Within PET-OMat-S (machine-learned potential), Rh3Tl4 in R-3m is found to have a lowest zone-center optical phonon frequency (negative if imaginary) of 53.02 cm^-1. Cd5Zn2S6Se in R3m, no. 160 (-3% uniaxial strain along [0001], other dimensions held) was studied in r²SCAN, where its hole effective mass mh* harmonically averaged over directions equals 0.376 m_e, its energy difference ΔE with respect to the unstrained lattice equals 8.135 meV atom⁻¹ and its uniaxial stress σ (positive in tension) equals -3.338 GPa. Within GGA-PBEsol, Co4NiPt3 in Cm is found to have a mean density of states in a window of roughly ±0.2 eV centred on EF of 0.961 states/eV per atom, a spin polarization ratio near the Fermi energy of -67.92 % and a highest spin moment of any atom of 1.849 Bohr magnetons. YAlB2O6 in R-3 was studied in HSE, where its formation energy from the elements equals -3.09 eV/atom. Within HSE06+D3, ZrS3 in P21/m, no. 11 (-0.75% uniaxial strain along [001]) is found to have a calculated minimum direct band gap of 2.052 eV, an energy difference ΔE with respect to the unstrained lattice of 0.171 meV atom⁻¹ and a uniaxial stress σ (positive in tension) of -0.223 GPa. As measured, unstrained ZrS3 (ZrSe3 type, P21/m) has a smallest direct gap of 2.57 eV (single crystal, E perpendicular to b, optical absorption). NaTiHfTe4 in Cm, no. 8 was studied in HSE (remark: doubtful: it includes the strain energy of another functional's geometry), where its formation energy from the elements equals -0.94 eV/atom. C2Br6Zn in P21/c, no. 14 (at 2 GPa) was studied in OFR2, where its calculated minimum direct band gap equals 2.474 eV. C6H2F4 in P21/c, no. 14 (at 2 GPa) was studied in r²SCAN+D3(BJ), where its unit cell dimension a equals 4.299 angstrom, its lattice parameter b equals 9.658 angstrom, its unit cell dimension c equals 5.820 angstrom, its ρ equals 2.136 g/cm³, its average nearest-neighbour interatomic distance equals 1.253 angstrom and its minimum first-shell coordination distance d_min of F equals 1.339 angstrom. In experiments on C6H2F4 (P21/c), a = 4.472, b = 10.285, c = 6.342 Å (single crystal, 135 K, single-crystal diffraction, on the paper's own axes). C7H5IO2 in P21, no. 4 (at 4.5 GPa) was studied in PET-OMat-S+D3(BJ) (machine-learned potential), where its lowest zone-center optical phonon frequency (negative if imaginary) equals 44.07 cm^-1. Cd5Hg2Te7 in R3m, no. 160 was studied in SevenNet-l3i5 (machine-learned potential), where its volume per atom equals 36.6 A^3/atom. ScAuSn in Pnma, no. 62 was studied in HSEsol, where its mean density of states in a window of roughly ±0.4 eV centred on EF equals 0.439 states/eV per atom. MnCo2Ni9 in P4/mmm, no. 123 (at 4 GPa) was studied in MACE-MPA-0 (machine-learned potential), where its Hill shear modulus equals 108.8 GPa, its polycrystalline Young's modulus (Hill) equals 281.0 GPa, its C11 equals 321.0 GPa, its C12 equals 179.5 GPa, its C13 equals 174.3 GPa and its C33 equals 318.4 GPa. Sc5Ge3 in P63/mcm, no. 193 was studied in WC (remark: doubtful: the average over energy may be far from the value at the Fermi level itself, and can even change the other way), where its mean density of states in a window of roughly ±0.4 eV centred on EF equals 0.688 states/eV per atom. ScCr2AlO6 in R3, no. 146 was studied in GGA-PBEsol, where its formation energy from the elements equals -2.63 eV/atom. NbGeO4 in Cmmm (+2% biaxial strain in the (001) plane) was studied in PET-OMAD-S (machine-learned potential), where its volume per atom equals 10.8 A^3/atom. Within WC, In2Sn5 in R-3m (remark: doubtful: it includes the strain energy of another functional's geometry) is found to have a formation energy from the elements of 0.00 eV/atom. WCl3Br in C2/m, no. 12 (at 2 GPa) was studied in r²SCAN+D3(BJ), where its calculated electronic band gap equals 0.24 eV. Within r²SCAN, NdYIn2Al4 in P4/mmm, no. 123 is found to have a bulk modulus B0 of 69 GPa. FeCo4Mn in P6/mmm, no. 191 was studied in HSE, where its calculated electronic band gap equals 0.00 eV. Within GGA-PBEsol, AuGaCl4 in I-4, no. 82 is found to have a formation energy from the elements of -0.75 eV/atom. B2 CuTi in Pm-3m, no. 221 was studied in SevenNet-l3i5 (machine-learned potential), where its bulk modulus B0 equals 131 GPa. Within r²SCAN, La4Zn4Mg3In in Pm is found to have a mean density of states in a window of roughly ±0.4 eV centred on EF of 0.761 states/eV per atom. Hf3Nb2C3N2 in I4/mmm was studied in GGA-PBEsol, where its mean density of states in a window of roughly ±0.2 eV centred on EF equals 0.327 states/eV per atom, its Hill shear modulus equals 192.3 GPa, its polycrystalline Young's modulus (Hill) equals 470.8 GPa, its C11 equals 540.0 GPa, its C12 equals 218.4 GPa and its C13 equals 112.7 GPa. Within PBEsol+DMFT, Ru4IrCo in P3m1, no. 156 (-2.4% uniaxial strain along [11-20], other dimensions held) is found to have a largest local d moment surviving at long times in the paramagnet of 0.508 Bohr magnetons, a maximum instantaneous local moment of a d shell of 1.572 Bohr magnetons and a mass enhancement m*/m of 1.434.